DFT results

Calculations on cubic GaZr3 [#221] with revTPSS yield a volume of 20 Å³/atom.
Calculations on C2N2 [Pbca] (+2% biaxial strain in the (001) plane) with rev-vdW-DF2 yield a volume of 17 Å³/atom.
Calculations on orthorhombic Al5Ni3Co3Ge [#35] with GGA-PBEsol yield a density of states within about 0.4 eV of the Fermi energy of 0.516 states/eV per atom, a spin polarisation of the electronic states near the Fermi level of 0.57 % and a maximum local spin moment of 0.509 μ_B.
With PET-OMat-S (machine-learned potential), we obtain for monoclinic AlAg3S4 [#7] a Voigt–Reuss–Hill shear modulus of 10.68 GPa, a Young's modulus E in the Hill approximation of 30.16 GPa, a maximum zone-centre phonon frequency ω_max of the modelled cell of 410.4 1/cm, an energy relative to the I-42m ordering of 6.952 meV per atom, a ν (Hill average) of 0.412 and an aggregate compressional wave velocity VP of 4.016 km/s.
Calculations on Cu4P3S4 [P-1] with PET-OMAD-S (machine-learned potential) yield a Voigt–Reuss–Hill shear modulus of 28.03 GPa, a Young's modulus E in the Hill approximation of 71.31 GPa, a ν (Hill average) of 0.272, an aggregate compressional wave velocity VP of 4.701 km/s, a transverse wave speed cT in a polycrystalline solid of 2.631 km/s and an elastic Debye temperature θD of 334.4 K.
Calculations on monoclinic SnGa2Co3Ge [#15] (ferromagnetic) with GGA-PBEsol yield a volume of 14 Å³/atom.
With MS-PBEl, we obtain for cubic AlIr4Nb [#216] a volume of 16 Å³/atom.
Calculations on YLuH2O2S2 [Pm] with GGA-PBEsol yield a volume of 15 Å³/atom.
Calculations on SrAg2S2 [I41/amd] with HSE yield a computed smallest direct gap of 3.103 eV.
With GGA-PBEsol, we obtain for tetragonal RuTa8 [#139] (+3% (100) biaxial strain, out-of-plane dimension fixed) a density of states within about 0.2 eV of the Fermi energy of 1.032 states/eV per atom, a strain-induced change in total energy of 44.57 meV per atom and a half-trace of the in-plane stress tensor (compression negative) of 13.04 GPa.
Calculations on monoclinic Sn2HfTe6 [#12] (-1% [001] uniaxial strain) with rev-vdW-DF2 (remark: doubtful) yield a density of states within about 0.2 eV of the Fermi energy of 0.646 states/eV per atom.
With HISS, we obtain for orthorhombic Fe4PtMn [#65] a volume of 14 Å³/atom.
With GGA-PBEsol, we obtain for trigonal Al6RhIrW4 [#164] a volume of 14 Å³/atom.
With r²SCAN, we obtain for A15 PtCr3 a volume of 12 Å³/atom. In experiments on it, the volume is 13.08 Å³/atom (diffraction).
With HSE12, we obtain for monoclinic TaHfTeSSe2 [#6] a computed band gap of 0.0 eV.
Calculations on nevskite (bismuth monoselenide) (+4.5% [11-20]/[0001] shear strain) with LDA yield a strain-induced change in total energy of 6.157 meV per atom and a shearing stress of 1.532 GPa.